Simulation summary

Rb2Nb3Cl9 (C2/m, monoclinic), (001) slab by r2SCAN => ionization potential 4.7 eV
NdDyTe2 (R-3m, rhombohedral) by r2SCAN+rVV10 (remark: 4f moments left out) => net magnetization 0.0 μB per atom
Na2CeO3 (C2/c, monoclinic) by HSE06 => calculated smallest valence-to-conduction band separation at the same k-point 4.36 eV, calculated fundamental gap including spin–orbit effects 4.27 eV
TaVW (P4/nmm, tetragonal), (203) slab by r2SCAN => surface energy per unit area 3.0 J/m2
Ho3Ni2Sn3 (Cmcm, orthorhombic) by r2SCAN => modulus of rigidity 53 GPa, Young modulus 133 GPa
HfTi3O8 (P-1, triclinic), (11-2) slab by r2SCAN (remark: perhaps lowered by a distortion) => surface energy per unit area 1.0 J/m2
K3Al2As3 (P21/m, monoclinic) by r2SCAN+rVV10 => elongation of the Wulff shape 1.88, flatness of the crystal's equilibrium form 1.09, proportion of the equilibrium particle surface occupied by the dominant facet type 27 %, mean specific surface energy of the Wulff polyhedron 0.41 J/m2, nanoparticle formation energy (size 5 nm) -0.628 eV per atom, equilibrium crystal shape (ECS) sphericity Ψ 0.877
KMgBi (P4/nmm) by the study of doping limits (r2SCAN, against HSE06's band edges) => upper limit of the Fermi level under n-type doping, measured down from the CBM -0.67 eV, VBM-referenced Fermi energy at the hole-doping limit -0.61 eV
Cu2CdSnTe3Se (Cm) by HSE06 => p-type Fermi surface complexity factor calculated with the HSE06 hybrid functional 0.9, hole mass mh along the lowest-mass direction with the HSE06 hybrid functional 0.35 m_0, largest principal hole effective mass (HSE06) 0.91 m_0, smallest HSE06-calculated vertical energy distance from the hole band to the next band near the VB edge 0.05 eV, assured Nv*K* for holes (HSE06) 0.9, assured valence-band density of states effective mass at the HSE06 level 0.44 m_0
NiGeSb (Pbca, orthorhombic), (010) slab, ISPIN = 1 by r2SCAN+rVV10 => WF 4.6 eV
Sc3Ge2 (P4/mbm, tetragonal), (211) slab by r2SCAN => WF 3.6 eV
Ta11WSi24 (C2, monoclinic), (21-1) slab by r2SCAN => surface energy per unit area 2.1 J/m2
MnRu4Ga3 (Im-3m, cubic) by r2SCAN => bulk modulus K 220 GPa
GaGeSe (R-3m, rhombohedral) by HSE06 => calculated smallest valence-to-conduction band separation at the same k-point 1.02 eV, calculated fundamental gap including spin–orbit effects 0.97 eV
α-ThSi2-type LaGe2 by r2SCAN => bulk modulus K 69 GPa
fcc Ca (Fm-3m, cubic) by revTPSS => average volume per atom 42 Å^3/atom [experiment: volume = 43.63 Å³/atom (299 K, diffraction)]
MgGa2GeN4 (Pmn21), (010) surface by r2SCAN => ionization energy (IE) calculated with a semilocal XC functional 6.18 eV, electron affinity (semilocal DFT) 3.38 eV
Ag2GeTe2Se (Imm2), (100) surface by r2SCAN+rVV10 => surface energy per unit area 0.3 J/m2
CoIr16Si15 (Cm) by r2SCAN => ΔEf -0.7 eV per atom
Lu2Co2P2N (C2/m, monoclinic), (001) slab by r2SCAN => surface energy per unit area 1.0 J/m2
HfMnGe (P-62m, hexagonal), (11-21) slab by r2SCAN (remark: on the HfGe side of (11−21), nearest to Ge and Mn) => r2SCAN dissociative adsorption energy of H2 (adjacent fragments) -0.65 eV
Ba3SnN (P63/mmc, hexagonal) by r2SCAN => average volume per atom 35 Å^3/atom
Cs8Cd7In8MoF48 (Cm, monoclinic) by r2SCAN (remark: the magnetic order is undecided) => net magnetization 0.0 μB per atom
ilmenite-type CuVO3 (R-3, rhombohedral), element: Cu, temperature: 700, vacancies: 2 by PET-MAD corrected by r2SCAN, by classical dynamics => log₁₀ of the copper self-diffusion coefficient (or its upper limit) from molecular dynamics with a DFT-corrected interatomic potential at 700 K with 2% of Cu sites vacant -6.77 cm²/s, log₁₀ σ_Cu (ionic, 700 K, 2% of Cu sites vacant, MD with DFT-corrected potential, value or upper limit) -1.76 S/cm, Ea for Cu diffusion (2% Cu-site vacancies, DFT-corrected MLIP-MD) 0.34 eV
LuNbC2 (R-3m), neutral C vacancy, C-rich by r2SCAN => E_f 0.6 eV
LaNiB3O7 (Cmme), neutral O vacancy, O-rich by r2SCAN => E_f 6.2 eV
HfMoTc (Imma, orthorhombic), (121) slab by r2SCAN => WF 4.1 eV
AuIn15Se16S8 (Cm, monoclinic) by r2SCAN+rVV10 => largest atom-resolved magnetic moment 0.33 μ_B, saturation magnetization 0.00 T, ferromagnetic stabilization energy relative to the lowest competing magnetic order -9 meV per magnetic atom
LiIrSn4 (I4/mcm, tetragonal) by r2SCAN => bulk modulus K 80 GPa
Sc16AgAl47 (I4/mmm, tetragonal) by r2SCAN => modulus of rigidity 81 GPa, Young modulus 190 GPa
ZnSiSb2 (I-42d, tetragonal) by HSEsol => calculated bandgap energy 1.2 eV
Pd7Au5 (C2/m, monoclinic) by r2SCAN => average volume per atom 16 Å^3/atom